Computed values

* DyNiGe2 (dysprosium nickel germanide) [Cmcm, no. 63], (001)-oriented surface, slab: large: RPBE adsorption energy of S by RPBE -1.43 eV
* zincblende tin carbide: r²SCAN density 6.74 g/cm³, cohesive energy 4.66 eV/atom
* Pt2CuIn [P4/mmm]: r²SCAN density 15.31 g/cm³, energy above competing phases 9 meV/atom, cohesive energy 4.84 eV/atom, states at Fermi level 0.26 per eV per atom
* WAlGe [P3212]: r2SCAN+rVV10 density 10.60 g/cm³, energy above competing phases 0 meV/atom, cohesive energy 5.49 eV/atom, states at Fermi level 0.58 per eV per atom
* HfAl4C4 [P-3m1], interstitial Zn: r²SCAN binding energy of one added Zn atom -1.76 eV, voltage for one added Zn atom -0.88 V, volume that one added Zn atom takes up 8.6 Å³, change of the cell's net moment with one Zn atom added 0.00 μB
* LiPd3 intermetallic [Pm-3m, no. 221]: r²SCAN bulk modulus 134 GPa
* LaPtAu2 [C2/c]: r2SCAN+rVV10 density 14.20 g/cm³, energy above competing phases 29 meV/atom, cohesive energy 5.32 eV/atom, states at Fermi level 0.34 per eV per atom
* TeF4 [P212121]: r2SCAN+D4 net moment 0.0 μB/atom
* LaNi2SbAs [P4/nmm], (103) surface, no spin: r²SCAN surface energy 1.1 J/m2
* Cr11Ru4 intermetallic [P4_2/mnm, no. 136]: r²SCAN theoretical band gap 0.0 eV
* Bi3Pt3O11 [Pn-3]: r²SCAN theoretical band gap 0.0 eV
* tristrontium magnesium disilicate (Sr3MgSi2O8) [C2/c, no. 15]: HSE volume 13 Å³/atom; vs expt.: Sr3MgSi2O8 (P21/c): volume 12.78 Å³/atom (diffraction)
* Sc3FeGe3 (scandium iron germanide) [C2/m, no. 12], (20-1)-oriented surface: r²SCAN (remark: on (20−1), N next to Sc, H to Fe and Sc) barrier to splitting adsorbed NH3 in r2SCAN 1.05 eV, energy of NH3's fragments side by side in r2SCAN -0.92 eV, transition-state energy for splitting NH3 in r2SCAN -0.027 eV
* Zr2InN [P63/mmc], (10-10) surface: r²SCAN adsorption energy of H by r2SCAN -0.727 eV
* Ag2CdGeS4 [Pna21]: HSE theoretical least direct gap 2.01 eV; vs expt.: band gap 2.32 eV (UV/vis/NIR diffuse reflectance)
* Th2RuAl3 intermetallic [P6_3/mmc, no. 194]: r²SCAN shear modulus 49 GPa, Young's modulus 128 GPa